Computed values

formula	space group	case	functional	remark	result	measured
Li3NbO4	Pmn2_1	-	PBEsol	-	lowest optical-branch frequency at the BZ center (negative for an imaginary mode) 111.6 1/cm	-
D022 NbPd3	-	substitutional silicon impurity at the palladium site (site 1 of 2), 16.7% Si doping	LDA (VWN)	-	D(E) averaged from about 0.4 eV below to about 0.4 eV above E_F 0.644 states/eV per atom	-
HfTi2SiO8	Imm2	(010) slab, 9.7 Å thick film	r2SCAN	-	ionization potential (IP) 7.19 eV	-
PtNi4CuAl4	Amm2	(010) slab, 7.6 Å thick film	r2SCAN	-	workfunction 4.84 eV	-
rocksalt AgF	Fm-3m	-	LDA	-	calculated band gap E_g 0.00 eV	band gap 2.8 eV (4.8 K)
Ti4AgZn	P4/mmm	(110) slab, 8.3 Å thick film	PBEsol	-	workfunction 4.16 eV	-
MgTi4InC2	P-6m2	substitutional lead impurity at the magnesium site, 1 out of 4	LAK	-	D(E) averaged from about 0.4 eV below to about 0.4 eV above E_F 0.451 states/eV per atom	-
ScAg8	I4/mmm	-	PET-OMat-S (machine-learned potential)	without LO-TO splitting	highest Γ-point phonon frequency 198 1/cm	-
Mg3DyY2ZnSi2	Amm2	-	PET-OMat-S (machine-learned potential)	-	G_Hill 43.80 GPa; VRH-averaged elastic modulus E 108.2 GPa; highest Gamma-point phonon wavenumber of the calculated cell 294.7 1/cm; polycrystalline Poisson's ratio ν (Hill average) 0.235; speed of sound (longitudinal, polycrystalline) 5.267 km/s; aggregate shear-wave velocity V_S 3.100 km/s	-
Co2TeO3Cl2	P21/m	sheet, 2 layers	rVV10	doubtful: the gap is so narrow that the bands may be crossed or inverted	calculated band gap E_g 0.14 eV	-
Ti2SiAs3	P-4m2	-	OFR2	-	D(E) averaged from about 0.4 eV below to about 0.4 eV above E_F 0.333 states/eV per atom	-
ScAg4	I4/m	-	PBEsol	-	cell volume per atom 17.2 Å3/atom	volume 17.58 Å³/atom (diffraction)
BaSrSn3O8	Cm	-	r2SCAN	-	energy at which optical absorption first reaches 10 per micrometre 4.476 eV; reflectivity R(λ = 589 nm) 9.951 %; optical constant n at 589 nm 1.922; imaginary part of the refractive index at 589 nm 0.000; optical constant n at 193 nm 2.189; imaginary part of the refractive index at 193 nm 0.397	-
La2Ni2Ga	Cmmm	neutral lanthanum vacancy, 30-atom simulation cell, with respect to the elemental phases	SOGGA	doubtful: it includes the strain energy of another functional's geometry	formation enthalpy 3.67 eV	-
Ti3Ni2Si4	C2/m	(001) slab, 20.4 Å thick film	AM05	-	workfunction 3.59 eV	-
V2AgO6	P-1	(100) slab, 10.4 Å thick film	r2SCAN	doubtful: it includes the strain energy of another functional's geometry	surface energy σ 0.46 J/m²	-
Y2CN2O2	P6_3/mmc	substitutional boron impurity at the carbon site, 1 out of 6	r2SCAN	-	ΔE_sub 1.10 eV	-
RbMgRhCl6	P312	-	SevenNet-0 (machine-learned potential)	-	lowest optical-branch frequency at the BZ center (negative for an imaginary mode) 52.69 1/cm	-
CaFeIrP2	I-4m2	(100) slab, 7.8 Å thick film	PBEsol+DMFT	doubtful: the cells may differ in a second way, such as a distortion that only some of them made, so their differences needn't come from the stated change	max. long-lived d moment (PM state) 0.754 Bohr magnetons; instantaneous d-shell moment (maximum over sites) 1.785 Bohr magnetons; ratio of the quasiparticle effective mass to the band mass 1.496	-
K3SiF7	P4/mbm	neutral fluorine vacancy (3-fold site), simulation box of 44 atoms	PBEsol	-	total magnetization of the cell 1 Bohr magnetons; highest spin magnetic moment among all atomic sites 0.231 Bohr magnetons	-
CuGaW2O8	C2/c	Sn substituting for Ga, 1 in 4	HSE06	-	ΔE_sub 2.33 eV	-
hexagonal perovskite Ba5Nb4O15	-	-	HSE06	-	formation energy per atom -3.02 eV atom⁻¹	-
La2MnGaO6	R-3	-	r2SCAN	-	density 6.945 g/cm³; mean distance to the closest neighbouring atom 2.068 Å; unit-cell edge length a 5.556 Å; unit-cell parameter c 13.37 Å; mean nearest-neighbour (NN) distance of gallium for a coordination number of 6 1.975 Å; mean nearest-neighbour (NN) distance of manganese for a coordination number of 6 1.993 Å	-
Pd2AgGa	P4/mmm	(110) slab, 6.2 Å thick film	HSE12s	doubtful: it includes the strain energy of another functional's geometry	surface energy σ 1.02 J/m²	-
ScNbP	Pnma	(001) surface, 12.3 Å film	PBEsol+DMFT	-	max. long-lived d moment (PM state) 0.161 Bohr magnetons; instantaneous d-shell moment (maximum over sites) 1.755 Bohr magnetons; ratio of the quasiparticle effective mass to the band mass 1.056	-
RbAu3Si	R3	Ge substituting for Si, 1 in 7	r²SCAN+rVV10	-	calculated energy gap between occupied and unoccupied states 0.099 eV	-
Ag2ClBr	I-42d	(110) slab, 6.4 Å thick film	PBEsol	-	surface energy σ 0.06 J/m²	-
Cs2PoCl2Br4	I4/mmm	-	r²SCAN+SOC	-	harmonic mean of the directional hole effective masses 1.954 m_0	-
melilite-type Sr2MnSi2O7	-	neutral copper interstitial, simulation box of 48 atoms	r²SCAN+rVV10	-	calculated maximum gap around the Fermi energy 1.563 eV; calculated energy gap between occupied and unoccupied states 1.563 eV	-
Fe5Sn	C2/m	-	PBEsol	-	cell volume per atom 12.4 Å3/atom	-
Cr3Si-type Mo3Pt	-	substitutional gold impurity at the platinum site, 1 out of 8	SCAN+rVV10	doubtful: it includes the strain energy of another functional's geometry	ΔE_sub 1.13 eV	-
Cu2ZnGeTe4	I-42m	substitutional niobium impurity at the zinc site, 1 out of 5	r2SCAN	-	unit-cell edge length a 6.057 Å; unit-cell parameter c 12.02 Å; average bond length at the dopant site (4 nearest neighbors) 2.657 Å; lattice volume change on a per-atom basis 1.183 %	-